compound & symmetry & system & method & result & measured \\
\hline
fergusonite LuNbO$_4$ & - & - & r2SCAN with independent particles and HSE06's gap, at 589 nm & Δn at 589 nm (for hν < direct E$_g$) 0.130; sub-direct-gap refractive index n(589 nm) 2.18 & - \\
titanium niobium oxide (TiNb$_3$O$_6$) & R$\bar{3}$, no. 148 & - & derived from AMSET without the carriers' screening of phonons (r2SCAN's bands fitted to HSE06's, with spin-orbit coupling), and from the phonons' Boltzmann equation (r2SCAN+U) & dimensionless figure of merit at 900 K, optimized over hole concentration, with the phonon thermal conductivity scaled from 300 K 0.073 & - \\
GaMo$_4$Se$_4$S$_4$ & F$\bar{4}$3m, no. 216 & (100) facet & r2SCAN & surface energy σ 0.41 J/m^2 & - \\
IrF4 & Fdd2 & - & HSE06 & calculated lowest direct bandgap 1.92 eV & - \\
chalcopyrite MgSiAs$_2$ & - & - & AMSET without the carriers' screening of phonons (r2SCAN's bands fitted to HSE06's, with spin-orbit coupling) & AMSET electron drift mobility at T = 600 K 119 cm²/Vs; maximum n-type power factor at 600 K (AMSET) 13.3 μW/(cm K²); thermoelectric power from AMSET for 10¹⁹ electrons/cm³ at 600 K -256 uV/K; maximum n-type thermoelectric figure of merit at 600 K for an assumed κ$_L$ 0.46; AMSET electron mobility along the second-best axis at 600 K 121 cm²/Vs; 1/τ$_{POP}$ (electrons, pure crystal, 600 K) 39.1 per ps & - \\
CaAl$_2$Se$_2$S$_2$ & R$\bar{3}$m, no. 166 & - & G0W0@r2SCAN & G0W0 onset of fast impact ionisation for electrons 8.3 eV; calculated E$_g$ (G0W0, as used in the ionization rates) 3.61 eV; onset energy of fast impact ionization for holes (G0W0) 11.7 eV; electron lifetime τ(E$_c$ + 15 eV) from G_0W_0 0.67 fs & - \\
magnesium cadmium selenide (Mg$_4$CdSe$_5$) & P3m1, no. 156 & - & r2SCAN & lattice thermal conductivity κ$_a$ at 300 K from r2SCAN BTE calculations 10.94 W m-1 K-1; BTE-calculated b-direction phonon thermal conductivity κ$_{ph}$ at 300 K in r2SCAN 10.94 W m-1 K-1; κ$_{ph}$ ∥ c (300 K, BTE, r2SCAN) 4.17 W m-1 K-1; r2SCAN BTE mean free path Λ$_{50}$ at 50% thermal conductivity accumulation at 300 K 56.4 nm; isotopically pure average lattice thermal conductivity at 300 K (r2SCAN, BTE) 9.27 W m-1 K-1; four-phonon scattering rate of heat-carrying phonons normalized to their total rate at 300 K (Boltzmann equation, r2SCAN functional) 16.5 % & - \\
Mg$_3$TeO$_6$ & R$\bar{3}$, no. 148 & - & r2SCAN & r2SCAN high-frequency relative permittivity 3.12 & - \\
Cu$_2$ZnSiTeS$_3$ & Pmn2$_1$, no. 31 & - & r2SCAN & heat of formation -0.51 eV atom⁻¹ & - \\
lithium cadmium titanium oxide (Li$_2$CdTiO$_4$) & I$\bar{4}$2m, no. 121 & - & HSE06 & heat of formation -2.29 eV atom⁻¹ & - \\
lanthanum iron aluminum oxide (La$_2$FeAlO$_6$) & R$\bar{3}$, no. 148 & temperature: 300 & Boltzmann equation in the hybrid HSE06 & HSE06 mean relative line width of the phonon modes at 300 K from the Peierls-Boltzmann equation 3.36 %; off-diagonal share of the lattice thermal conductivity at 300 K in an HSE06 BTE calculation 15.61 % & - \\
Ho2SeS2 & Immm & - & Boltzmann equation in r2SCAN & Wigner coherence term as a fraction of the total lattice thermal conductivity at 300 K (r2SCAN, Boltzmann transport) 1.28 %; κ$_{ph}$ anisotropy ratio (max/min, 300 K, r2SCAN-BTE) 1.77; smallest eigenvalue of the κ$_L$ tensor at 300 K (r2SCAN-BTE) 4.41 W m-1 K-1; mean relative phonon linewidth at 300 K (r2SCAN) 1.6 %; orientation-averaged phonon thermal conductivity at 300 K from r²SCAN Boltzmann transport calculations 6.55 W m-1 K-1 & - \\
Ag$_2$In$_2$SeS$_3$ & C2, no. 5 & - & r2SCAN+rVV10 & volume 25.0 Å³/atom & - \\
mercury molybdenum oxide (Hg$_2$Mo$_2$O$_7$) & P$\bar{1}$, no. 2 & - & HSE06 & calculated lowest direct bandgap 3.03 eV & - \\
α-ZnP$_2$ & - & - & HSE06 & volume 20.0 Å³/atom & volume 19.82 Å³/atom (diffraction) \\
hafnium selenide (Hf$_2$Se$_3$) & Cc, no. 9 & - & r2SCAN+rVV10, from the Fermi surface & average plasma frequency ω$_p$ 3.11 eV & - \\